First-principles data

Task: estimate the DFT-r2SCAN result for Be3S4Te2Zn3 (P3m1) ((0001) in-plane biaxial strain of +1.5%).
Answer: volume 20.2 Å³/atom

Task: estimate the r2SCAN+D3(BJ)-ATM result for C6H4S4 (P2_1/c) (4.5 GPa).
Answer: volume 11.3 Å³/atom
In experiments on C6H4S4 (P21/c) at ambient pressure, the volume is 13.96 Å³/atom (150 K, diffraction).

Q: What does PBEsol+DMFT give for C2Sn2TiZr3 (P3m1) (under uniaxial strain of +1.2% in the [11-20] direction)?
A: The theoretical band gap is 0.00 eV.

Q: What does DFT-PBEsol give for MnTe (F-43m) ((111) in-plane biaxial strain of -1.5%)?
A: The lattice constant a is 6.211 Å, the density is 5.062 g/cm³, the mean distance to the nearest neighbour is 2.689 Å, the shortest distance from Te to its first shell of neighbours is 2.689 Å, the longest distance from Te to its first shell of neighbours is 2.694 Å and the strain normal to the (111) plane is 1.500 %.
Measurements on unstrained MnTe (hexagonal, P63/mmc) find a density of 6 g/cm³ (298 K). Measurements on unstrained MnTe (α, zinc blende, F-43m) find a = 6.338 Å (298 K).